Simulation summary

formula; symmetry; case; experimental value; functional; remark; result
ZrGd2O5; #14; -; -; derived from Berry phases for the Born charges (r²SCAN); -; largest principal component of the Born dynamical charge on zirconium 6.37 e
InGeTe3; #162; -; -; HSE06 hybrid DFT; -; net spin moment 0.00 Bohr magnetons per atom
V2Ti; #139; -; -; r2SCAN meta-GGA; -; bulk modulus B_0 115 GPa
MgK2Te2; #72; -; -; ensemble Monte Carlo (on r²SCAN's valleys corrected by HSE06); -; "average electron transit velocity for the first 50 nm traveled in a 100 kV/cm field 1.10 10⁷ cm/s; electron drift velocity under an applied field of 100 kV/cm 0.84 10⁷ cm/s"
AgGaAl4S8; F-43m; -; -; r2SCAN meta-GGA; -; "rigidity modulus 36 GPa; tensile modulus 94 GPa"
ZnCaOS; #186; temperature: 300, grain: 20, mass of: Ca, mass: 150.0; -; Boltzmann equation in r²SCAN, with Ca's mass set to 150; -; κ_l,avg (T = 300 K, grain size 20 nm, BTE/r2SCAN, mass of one species altered) 2.62 W/(m K)
Fe3HoB2; #191; -; -; r²SCAN+rVV10; -; V/N 11.5 Å3/atom
RbScP4O12; C2/c; -; -; r²SCAN+rVV10; -; net spin moment 0.00 Bohr magnetons per atom
GaCuGeS4; #82; -; -; r2SCAN meta-GGA; -; formation energy from the elements -0.56 eV atom⁻¹
P2TeSe2 (001); #12; -; -; r²SCAN+rVV10; -; surface energy 0.21 J m-2
Mn2V3O8; P4332; -; -; r²SCAN+U; -; formation energy from the elements -2.34 eV atom⁻¹
NiCu2SiO5; #12; temperature: 300, grain: 1; -; Boltzmann equation in r²SCAN+U; without scattering by spins; "directionally averaged κ_L at 300 K (BTE, r2SCAN+U) 6.92 W/(m K); lattice thermal conductivity along the least conductive direction at 300 K (BTE, r2SCAN+U) 4.31 W/(m K); r2SCAN+U Boltzmann-transport phonon thermal conductivity anisotropy factor (highest/lowest direction) at T = 300 K 2.49; direction-averaged κ_L for 1 nm grains at 300 K from the r²SCAN+U phonon BTE 0.927 W/(m K)"
ilmenite-type NbLiO3; -; -; NbLiO3 (R3c): smallest direct gap 4.12 eV (optical absorption), band gap 3.76 eV (powder, diffuse reflectance); HSE06 hybrid DFT; -; "theoretical direct band gap 5.42 eV; theoretical SOC-corrected band gap 5.42 eV"
MgCd2S3; Cmc21; -; -; r²SCAN+rVV10; -; "D_calc 3.96 g/cm^3; energy relative to competing phases 17 meV atom⁻¹; atomization energy per atom 3.36 eV atom⁻¹"
Ca4MgZn(AsO4)4·4H2O; #2; -; -; r2SCAN meta-GGA; -; formation energy from the elements -1.93 eV atom⁻¹
In5As3Se3; #8; -; -; r²SCAN+rVV10; -; formation energy from the elements -0.50 eV atom⁻¹
Sn2Cd2AsP3; #5; -; -; r²SCAN+rVV10; -; lattice thermal conductivity along the most conductive direction at 300 K (BTE, r2SCAN) 12.71 W/(m K)
Al2GeTe; I-42d; -; -; r²SCAN with the gap of HSE06, with independent particles; -; "largest principal refractive index in the long-wavelength limit 3.13; effective single-oscillator energy 4.1 eV"
WRh5; P-62m; -; -; r2SCAN meta-GGA; -; net spin moment 0.00 Bohr magnetons per atom
BeSnSb2; I-42d; -; -; r²SCAN+rVV10 with the gap of HSE06, with independent particles; -; "193 nm k value of the film 2.46; Re(ñ) of the film at 193 nm 1.10; thickness giving an optical density (OD) of 3 at a wavelength of 193 nm 45 nm"
BeTa2 (332); #140; -; -; r2SCAN meta-GGA; -; work function 4.37 eV
TiHf2N2; #12; -; -; r2SCAN meta-GGA; -; "r2SCAN superconducting gap anisotropy on the Fermi surface 84 %; ξ_0 (clean limit, r2SCAN) 491 nm; defect-free London length λ_L with the r2SCAN functional 70 nm; r2SCAN-calculated λ × mean-squared phonon energy 632 meV²; logarithmic moment ω_log of the Eliashberg spectral function at the r2SCAN level 25.3 meV"
low-temperature Ru2Ge3; -; -; band gap 0.52 eV (low-temperature, thermal gap); HSE06 hybrid DFT; -; theoretical electronic band gap 0.86 eV
YLa2Sb2; #127; -; -; DFT (PBEsol); -; "rigidity modulus 34 GPa; tensile modulus 87 GPa"
Sb2Te2S; #166; -; -; rev-vdW-DF2; -; formation energy from the elements -0.19 eV atom⁻¹
Y2O4; #12; -; -; derived from AMSET without the carriers' screening of phonons (r²SCAN's bands fitted to HSE06's, with spin-orbit coupling), and from the phonons' Boltzmann equation (r²SCAN); -; peak p-type ZT at 600 K with the lattice thermal conductivity scaled from 300 K 0.0254
Ni2MnMg3; #227; transition: Curie; -; r2SCAN meta-GGA; -; "energy of the spin-disordered state relative to the magnetically ordered state 32 meV per spin; fraction of the local moment magnitude retained in the spin-disordered state 103 %; pressure of the spin-disordered paramagnetic state relative to the magnetically ordered state 0.2 GPa"
Ba5Nb3O13; P63/m; -; -; r2SCAN meta-GGA; without LO-TO splitting; highest phonon wavenumber at q = 0 (without LO–TO splitting) 838 cm^-1
SnPdLu; #189; -; -; r2SCAN meta-GGA; -; bulk modulus B_0 105 GPa
Pd3Au2H; Imm2; (010) surface; -; r2SCAN meta-GGA; -; surface energy 1.31 J m-2
Bi3Te4; R-3m; -; -; the bands' velocities (r²SCAN, with PBEsol's spin-orbit correction); -; ħω_p (r2SCAN, incl. any SOC correction) 2.77 eV
SnZnF6; #148; temperature: 300; -; Boltzmann equation in PET-MAD, on a structure that the potential relaxed and DFT didn't; -; "proportion of lattice thermal conductivity due to interband phonon tunnelling at 300 K (Boltzmann transport, machine-learned interatomic potential) 7.41 %; 4ph share of the total scattering rate of heat-carrying phonons at 300 K (phonon BTE with an ML potential) 12.4 %; cutoff MFP giving half of the total lattice thermal conductivity at 300 K by the BTE with a machine-learned force field 14.1 nm; phonon thermal conductivity along a at 300 K from the BTE with MLIP force constants 4.31 W/(m K); lattice thermal conductivity κ_b at 300 K from BTE calculations with an ML potential 4.31 W/(m K); lattice thermal conductivity along the c axis at 300 K (BTE, MLIP) 6.00 W/(m K)"